Simulation summary

[DFT-PBE] IrAgRuAl9 [No. 99]: E_form = -0.23 eV/atom
[PBEsol+D3(BJ)] In7P3Sb4 [No. 44]: E_form = -0.02 eV/atom
[PBE+D3(BJ)] AlBNSb [P-6m2]: E_form = 0.37 eV/atom
[DFT-PBE] CdZn6O7 [No. 12]: E_form = -1.21 eV/atom
[r²SCAN+rVV10] ScHfSi [P63/mmc] (remark: doubtful: it includes the strain energy of another functional's geometry): E_form = -0.51 eV/atom
[PET-OMat-S (machine-learned potential)] SrRh2 [No. 227]: E_form = -0.23 eV/atom
[DFT-PBEsol] Ca3P2 [No. 164]: E_form = -1.13 eV/atom; vs experimental value: Ca3P2 (phase not stated): formation enthalpy = -506 kJ/mol, or -1.05 eV/atom (single crystal, 298 K)
[DFT (LDA)] ZB InP: E_form = -0.22 eV/atom; vs experimental value: formation enthalpy = -0.39 eV/atom (298 K, thermochemical tables)
[SevenNet-l3i5 (machine-learned potential)] Na4MgTe2Cl2 [No. 139]: E_form = -1.21 eV/atom
[PET-OMat-S (machine-learned potential)] Cu2Al2SSe3 [No. 5]: E_form = -0.67 eV/atom
[PET-MAD-S 1.6 (machine-learned potential)] Ag6CSe [No. 187]: E_form = 0.65 eV/atom
[DFT-PBEsol] Mg6S3SeTe2 [P3m1]: E_form = -1.14 eV/atom
[DFT (LDA)] InGa7Te3Se5 [P3m1]: E_form = -0.44 eV/atom
[vdW-DF-C09] Zn2Sc2S5 [No. 164]: E_form = -1.62 eV/atom
[DFT (r2SCAN)] NbMoNi6 [No. 187]: E_form = -0.14 eV/atom
[DFT (r2SCAN)] Ca3VO4 [Pm-3m]: E_form = -2.90 eV/atom
[SevenNet-0 (machine-learned potential)] Na2ScTe2F [Cmmm]: E_form = -1.55 eV/atom
[SevenNet-0 (machine-learned potential)] LaYGa2O6 [No. 164]: E_form = -2.68 eV/atom
[PET-OMAD-S (machine-learned potential)] SrSiP2 [No. 156] (remark: doubtful: it includes the strain energy of another functional's geometry): E_form = -0.17 eV/atom
[DFT-PBEsol] TiWN2 [No. 123]: E_form = -0.97 eV/atom
[DFT (r2SCAN)] Ga2AlSbAs2 [No. 8]: E_form = -0.40 eV/atom
[DFT-PBE] Ba2YCu5S6 [No. 12]: E_form = -1.10 eV/atom
[MACE-MPA-0 (machine-learned potential)] W2NbGeSi5 [No. 8]: E_form = -0.33 eV/atom
[PET-OMAD-S (machine-learned potential)] ScTi6W [No. 187]: E_form = 0.11 eV/atom